Computed values

formula & space group & system & measured & functional & remark & result \\
\hline
NpCl3 & P63/m & - & - & SevenNet-l3i5 (machine-learned potential) & - & arithmetic mean of the Voigt and Reuss shear moduli 13.27 GPa; Young's modulus E in the Hill approximation 34.28 GPa; elastic stiffness constant C$_{11}$ 36.49 GPa; elastic stiffness constant C$_{12}$ 13.33 GPa; elastic stiffness constant C$_{13}$ 27.68 GPa; elastic stiffness constant C$_{33}$ 60.71 GPa \\
Al$_4$NP$_2$Sb & Amm2 & - & - & DFT-HSE06 & doubtful: it includes the strain energy of another functional's geometry & ΔE$_f$ -0.43 eV atom⁻¹ \\
W$_4$ReMo$_3$Sn$_4$ & Amm2 & - & - & DFT (LDA) & - & density of states N(E) averaged over approximately E$_F$ ± 0.4 eV 0.438 states/eV per atom \\
C12H14Cl2N2O8 & P-1 & - & - & mTASK & doubtful & effective mass of electrons 2.10 m_0 \\
Mn$_3$Fe$_3$Pt$_2$Ni$_4$ & P2/m & - & - & SevenNet-l3i5 (machine-learned potential) & doubtful: it relaxed to a cell whose proportions differ from the given one's by over 8%; without LO-TO splitting & highest phonon wavenumber at q = 0 (without LO–TO splitting) 358 1/cm \\
Cd$_4$SnO$_5$ & I4 & - & - & MACE-MPA-0 (machine-learned potential) & - & wavenumber of the lowest-lying optical phonon at the Brillouin zone centre (negative if imaginary) 37.76 1/cm \\
Sr2MgGa2As4 & C2/m & +3% shear strain between [100] and [010] & - & DFT-r2SCAN & - & mean nearest-neighbour (NN) spacing 2.637 Å; shortest Mg–X distance (X in the first shell) 2.739 Å; largest Mg–ligand distance in the first coordination shell 3.369 Å \\
Ti$_3$HfC$_3$ & Cmcm & - & - & MACE-MPA-0 (machine-learned potential) & - & mean atomic volume 12.1 Å³ per atom \\
Fe$_3$Co$_3$Ni & I4mm & under biaxial strain of -1.2% in the (110) plane & - & DFT-r2SCAN & - & net magnetic moment μ 2.06 μB/atom \\
chalcopyrite CuAlS$_2$ & - & under biaxial strain of -2% in the (110) plane & unstrained CuAlS2 (I-42d): band gap 3.5 eV (optical absorption and thermoreflectance) & PBEsol+D3(BJ) & - & theoretical energy band gap 1.79 eV \\
cubic K$_3$AlF$_6$ & - & starting from the Immm structure & K3AlF6 (I41/a): formation enthalpy -795 kcal/mol (298 K) & PBEsol+D3(BJ) & - & ΔE$_f$ -3.34 eV atom⁻¹ \\
C5H3I2N & Fmm2 & +0.75% uniaxial strain along [100] & - & rVV10 & - & hole effective mass (harmonic mean over directions) 0.956 m_0; elastic strain energy 0.048 meV per atom; uniaxial stress (tension positive) 0.128 GPa \\